Calculated properties

1. MgHfO3 in R-3, neutral Mg-on-Hf antisite, 70-atom cell, from the pure elements: SevenNet-0 (machine-learned potential) defect formation energy 5.41 eV
2. BaSr2Zn, thin film exposing the (110) face, roughly 8 angstroms thick, using the ordered phase's crystallographic axes, outermost barium atoms replaced by calcium: HSE12s+SOC (remark: doubtful) N(E) within ~0.2 eV of EF 1.028 states/eV per atom
3. SrCaNF in R3m, rhombohedral, (11-20) slab, 9.0 Å slab: PET-MAD-S 1.6 (machine-learned potential) surface energy per unit area 1.15 J/m2
4. Au4SiO4 in P4_2/n, tetragonal: DFT-PBEsol bulk elastic modulus 82 GPa
5. In4P3As, thin film exposing the (11-20) face, thickness ≈ 10 Å, indexed as {110} in the underlying cubic cell, N substituted for the outermost As: BEEF-vdW calculated smallest direct gap 0.815 eV
6. CoAl6Si2 in P31m: optB86b-vdW N(E) within ~0.4 eV of EF 0.255 states/eV per atom
7. CoAg3Cu2 in P3m1, (11-20) surface, 4.1 Å film: DFT-PBEsol surface energy per unit area 1.40 J/m2
8. Ag2FeSnSeS3 in Pmn21: DFT-PBEsol (remark: not the ground state) magnetic moment per atom 0.50 μB/atom
9. Mn6BGe2 in P31m, trigonal, neutral Ge vacancy, 27-atom host supercell: PBEsol+DMFT largest long-lived d-shell local moment in the paramagnetic state 3.293 μ_B, largest instantaneous d-shell magnetic moment 3.507 μ_B
10. H4CoO2Br2 in C2/m, monoclinic, neutral H vacancy, 27-atom host supercell: DFT-HSE06 (remark: doubtful) calculated largest energy gap near the Fermi level 2.082 eV
11. ScHfN2 in R-3m, neutral Sc vacancy, 28-atom cell: DFT-r2SCAN N(E) within ~0.4 eV of EF 0.193 states/eV per atom
12. W2OsTe4 in P-1, triclinic: mBEEF effective mass of electrons 0.72 m_0
13. CoPtAl2 in P21: PBEsol+SOC N(E) within ~0.4 eV of EF 0.644 states/eV per atom, max. atomic spin moment ms 0.611 μ_B, maximum absolute site-resolved orbital moment m_orb 0.032 μ_B
14. Hf8Zr3TiN4 in C2/m, monoclinic: DFT-PBEsol heat of formation -1.01 eV atom⁻¹
15. Hf2Ru in P4/mmm, tetragonal, (110) slab, 9.1 Å slab: HSEsol calculated band-gap energy 0.00 eV
16. LaIrSbO6 in P312, trigonal, neutral F interstitial, 27 atoms per supercell, pure elements as reference: r2SCAN-L (remark: doubtful: it includes the strain energy of another functional's geometry) defect formation energy -1.54 eV
17. CeCr2CSi2 in P4/mmm, tetragonal, neutral antisite Cr on the Si sublattice, 24-atom host supercell: v2-sregTM N(E) within ~0.4 eV of EF 1.167 states/eV per atom
18. TiVO4 in Pca2_1, orthorhombic, vanadium-site Cr, x_Cr = 25%: DFT-HSE06 total spin moment ms of the cell 5 μ_B, max. atomic spin moment ms 2.553 μ_B
19. Bi4Sb2SeTe8, Sb-site Ge in a sheet, 1 in every 4 substituted: DFT-r2SCAN work function 5.31 eV
20. Mg3IrO6 in R-3, rhombohedral: DFT-r2SCAN (remark: not the ground state) unit cell dimension a 8.583 angstrom, unit-cell parameter c 10.19 angstrom
21. BaV2O6 (barium metavanadate) in P2_1/c, monoclinic, (010) slab, 5.3 Å slab: LDA+U calculated smallest direct gap 2.901 eV
22. mcbirneyite (copper(II) orthovanadate): GAM (remark: doubtful: the moment doesn't fit the electron count, so bands are partly filled on this k-mesh) calculated largest energy gap near the Fermi level 1.108 eV, calculated gap between the highest occupied and lowest unoccupied levels 0.000 eV [lab value: band gap = 2.18 eV (powder, diffuse reflectance)]
23. Rh3AuZn4 in Pmmm, orthorhombic, Zn-site Ni (next to 4 Au and 4 Rh), 1 in every 16 substituted: MACE-MPA-0 (machine-learned potential) substitutional energy 1.10 eV
24. Ga2Al2S2Te3Se in P1, triclinic: DFT-HSE06 calculated band-gap energy 2.81 eV